Calculated properties

Task: estimate the r2SCAN+rVV10 result for a sheet of Bi2Te3 in R-3m, no. 166 (2 layers thick).
Answer: cleavage energy 0.3 J/m2

Q: What does PET-MAD-S 1.6+D3(BJ) (machine-learned potential) give for NbMo2ReS8 in Pm, no. 6?
A: The formation energy is -1.0 eV/atom.

Task: estimate the r2SCAN result for the (100) surface of WMoC in I-4m2, no. 119 (film 6.5 angstroms in thickness) (remark: doubtful: it includes the strain energy of another functional's geometry).
Answer: surface energy 2.3 J/m2

Task: estimate the PBEsol result for the (100) surface of TiNbO4 in Cmmm, no. 65 (film 13.2 angstroms in thickness).
Answer: work function 4.8 eV

Q: What does PBE give for the (100) surface of Zr3Ga2 in P4/mbm (3.6 Å film) (remark: doubtful: it includes the strain energy of another functional's geometry)?
A: The surface energy is 2.1 J/m2.

Task: estimate the LDA result for the (110) surface of RbBr in Pm-3m (16.8 Å film).
Answer: ionization energy 5.4 eV

Q: What does r2SCAN give for the (11-20) surface of CdZn2S2Se in P3m1 (5.9 Å film)?
A: The ionization energy is 6.1 eV.

Task: estimate the PBEsol result for a neutral H interstitial in Zr2CS MAX phase in P63/mmc (32-atom cell).
Answer: density of states within about 0.4 eV of the Fermi level 0.241 states/eV per atom

Task: estimate the r2SCAN+D4 result for a sheet of CdCl2 in R-3m, no. 166 (4 layers thick).
Answer: computed smallest direct gap 4.350 eV
As measured, bulk CdCl2 (R-3m) has a band gap of 6.4 eV (single crystal, near-normal-incidence reflectance).

Task: estimate the PBE+rVV10L result for a sheet of Hf2Se3S in Cm, no. 8 (3 layers thick).
Answer: ionization energy 5.6 eV

Task: estimate the LAK result for TaNbCP in P-6m2, no. 187 (remark: doubtful: it includes the strain energy of another functional's geometry).
Answer: energy of mixing from TaNbC2 and TaNbP2 in the P-6m2 structure 341.1 meV/atom

Task: estimate the SevenNet-l3i5+D3(BJ) (machine-learned potential) result for the (11-20) surface of CuGaPCl in R3m, no. 160 (film 7.7 angstroms in thickness).
Answer: surface energy 0.6 J/m2

Q: What does PBEsol give for ScGaO3 in C2/m, no. 12?
A: The bulk modulus is 153 GPa.

Q: What does vdW-DF-cx give for W2S3Se in Pm, no. 6 (remark: doubtful: it includes the strain energy of another functional's geometry)?
A: The formation energy is -0.9 eV/atom.

Task: estimate the PBEsol result for a silicon atom occupying a gallium lattice site (site 2 of 3) in Ga3AlP4 in P3m1, no. 156 (16.7% Si doping).
Answer: computed gap between filled and empty levels 0.000 eV

Task: estimate the PBEsol result for a neutral Se vacancy (site 6 of 6) in CdHgSe2 in P1 (24-atom cell).
Answer: mean outward shift of the defect site's first shell of neighbours -0.189 Å and largest shift of a host atom 1.685 Å

Q: What does revPBE give for the (010) surface of Ga3P2As in Imm2, no. 44 (film 5.9 angstroms in thickness)?
A: The ionization energy is 5.0 eV.

Task: estimate the PET-OMat-S (machine-learned potential) result for GeHf2SnSi2N8 in Pm, no. 6.
Answer: volume 14 Å³/atom

Task: estimate the PBE result for CaCN2 in R-3m, no. 166.
Answer: computed widest gap near the Fermi level 3.579 eV and computed gap between filled and empty levels 3.579 eV

Q: What does MACE-MPA-0 (machine-learned potential) give for a sheet of Al3In2GaTe2Se4?
A: The energy of mixing from In5GaTe2Se4 and Al5GaTe2Se4 as such sheets is -4.176 meV/atom.

Q: What does optB86b-vdW give for an yttrium atom occupying a hafnium lattice site (site 3 of 3) in Hf2TaNbC4 in C2/m, no. 12 (25% Y doping)?
A: The density of states within about 0.4 eV of the Fermi level is 0.282 states/eV per atom.

Task: estimate the r2SCAN result for Y2Sc6AlGaN10 in P1 (remark: doubtful: it includes the strain energy of another functional's geometry).
Answer: formation energy -1.8 eV/atom

Task: estimate the PBE result for zinc-blende InP in F-43m.
Answer: lattice constant a 5.959 Å, density 4.576 g/cm³, mean distance to the nearest neighbour 2.580 Å and shortest distance between two atoms 2.580 Å
Measurements on it find a = 5.869 Å (sphalerite, 298 K) and a density of 4.8 g/cm³ (given as specific gravity).

Task: estimate the PBE result for FeNi3Si2 in Amm2, no. 38.
Answer: density of states within about 0.4 eV of the Fermi level 0.708 states/eV per atom

Task: estimate the MACE-MPA-0+D3(BJ) (machine-learned potential) result for In3GaTeSe3 in P3m1, no. 156.
Answer: shear modulus (Hill average) 13.47 GPa, Young's modulus (Hill average) 34.82 GPa, elastic constant C11 59.70 GPa, elastic constant C12 22.11 GPa, elastic constant C13 11.97 GPa and elastic constant C33 44.83 GPa

Task: estimate the PBE result for a neutral silicon vacancy in alpha-quartz SiO2 in P3121, no. 152 (27-atom supercell).
Answer: net spin moment of the cell 4 μB and largest spin moment on one atom 0.795 μB

Task: estimate the HSE06@PBE result for a sheet of MoSeS in P-3m1, no. 164 (4 layers thick).
Answer: electron affinity 4.3 eV

Task: estimate the PW91 result for the (010) surface of Ru2PAs in Pmn21, no. 31 (film 16.9 angstroms in thickness).
Answer: density of states within about 0.2 eV of the Fermi level 0.747 states/eV per atom

Q: What does PBEsol give for C substituting for N (site 2 of 6) in HfZrN2 in Pm (16.7% C)?
A: The density of states within about 0.4 eV of the Fermi level is 0.287 states/eV per atom.

Q: What does PBEsol give for a potassium atom occupying a barium lattice site in Ba2HfZrO6 in P4/mmm, no. 123 (12.5% K doping)?
A: The lattice constant a is 5.898 Å, the lattice constant c is 4.170 Å, the mean distance from the doped site to its 12 nearest neighbours is 3.001 Å and the change in volume per atom is -0.152 %.

Q: What does HSE06@PBE give for a substitutional carbon dopant in Si in R-3m, no. 166 (1-in-32 doping, with +1% equibiaxial strain parallel to (111))?
A: The computed widest gap near the Fermi level is 0.919 eV and the computed gap between filled and empty levels is 0.919 eV.
Experimentally, undoped Si (diamond structure, Fd-3m) has a band gap of 1.12 eV.

Q: What does r2SCAN give for HfTiO4 in I-4m2, no. 119?
A: The computed smallest direct gap is 2.985 eV.